| Compound | Symmetry | System | Theory | Remark | Calculated band gap [eV] | observed |
|---|---|---|---|---|---|---|
| SnSi3O8 | C2/m | -1% uniaxial strain along [010] | HSE06@PBE | - | 5.15 | - |
| rock salt barium sulfide | Fm-3m, #225 | - | GW (G₀W₀@LDA) | - | 3.63 | band gap = 3.81 eV (an indirect gap, at an unstated temperature) |
| PtNiS2 | Pmmm | +1.5% biaxial strain in the (001) plane | DFT-PBEsol | - | 0.00 | - |
| cubic rubidium lead iodide | Pm-3m, #221 | on the lattice of CsPbI3 | HSEsol | - | 1.93 | - |
| GeSiO4 | I-4, #82 | -3% uniaxial strain along [100] | GW (G₀W₀@PBE) | - | 7.68 | - |
| aluminum phosphide | Pa-3, #205 | - | DFT-HSE06 | - | 1.79 | AlP (F-43m): band gap = 2.5 eV (4 K, excitonic edge of the indirect gap) |
| Fe2CoMn | R3m, #160 | -1.5% biaxial strain in the (0001) plane, other dimensions held | DFT-PBEsol | doubtful | 0.00 | - |
| Sn3Si3N8 | R3, #146 | - | rev-vdW-DF2 | - | 1.53 | - |
| FeMnNi2 | P3m1, #156 | on the lattice of FePtNi2 | DFT-PBE | - | 0.00 | - |
| AlB5N6 | Cm, #8 | at 16 GPa | DFT-r2SCAN | - | 5.13 | - |
| CuBiNF | P3m1 | on the lattice of CuInNF | HSEsol | - | 0.52 | - |
| WMo3O12 | Pm, #6 | +2% uniaxial strain along [100] | DFT-HSE06 | - | 3.02 | - |
| TiO2 | P42/nmc | on the lattice of HfO2 | GLLB-SC | - | 3.57 | TiO2 (TiO2(B)): band gap = 3.0 eV (n-type) |
| RuSi2 | Fm-3m, #225 | on the lattice of CoSi2 | LAK | - | 0.00 | - |
| monoclinic NaOH | P21/m | +1% biaxial strain in the (001) plane | DFT-HSE06 | - | 4.81 | - |
| MgZn2O3 | P3m1, #156 | - | DFT-HSE06 | - | 3.04 | MgZn2O3 (alloy, P63mc): band gap = 3.99 eV (film, optical transmission) |
| FePdAs2Se2 | P21, #4 | at 7.5 GPa | DFT-r2SCAN | - | 0.50 | - |
| CaCdAsI | P-6m2, #187 | - | PBEsol0 | - | 0.44 | - |
| bismuth oxyselenide | I4/mmm, #139 | +3% uniaxial strain along [001] | HSE06@PBE | - | 1.28 | - |
| wurtzite InP | P63mc | +2% uniaxial strain along [0001] | GW (G₀W₀@PBE) | - | 0.96 | InP (P63mc): band gap = 1.42 eV (nanostructure, 300 K, photoluminescence) |
| CsO3Cl | Pnma | +2.4% biaxial strain in the (001) plane | DFT-PBEsol | - | 5.55 | - |
| BiVSe4 | P2/m, #10 | - | PBE+D3(BJ) | - | 0.00 | - |
| scandium niobate | P-4m2, #115 | at 12 GPa | PW91 | - | 1.86 | ScNbO4 (monoclinic wolframite-type, P2/c) at ambient pressure: band gap = 4.8 eV (powder, UV-vis diffuse reflectance) |
| Hf8O13 | R-3, #148 | - | AM05 | - | 0.96 | - |
| Ga2Ru | P4/mmm | - | WC | - | 0.00 | Ga2Ru (Fddd): band gap = 0.36 eV (polycrystal, 95% dense, Arrhenius fit of resistivity above 500 K) |
| SnPtSSe3 | P3m1, #156 | - | r2SCAN+rVV10 | - | 0.27 | - |
| WMoS3Se | P3m1, #156 | +2.4% biaxial strain in the (0001) plane, other dimensions held | HSE06@PBE | - | 1.12 | - |
| In3GaSe4 | Cm, #8 | +1.2% uniaxial strain along [010] | HSE06@PBE | - | 0.76 | - |
| BaCuSnSe4 | I4mm, #107 | - | revPBE | - | 0.00 | - |
| Mg3CdS4 | P-43m, #215 | -4.5% biaxial strain in the (111) plane, other dimensions held | GLLB-SC | - | 5.05 | - |
| HfSi2N4 | P21/m, #11 | - | HSE06@PBE | - | 3.58 | - |
| InGa3Al2N6 | P3m1, #156 | -2.4% biaxial strain in the (0001) plane | HSE06@PBE | - | 1.85 | - |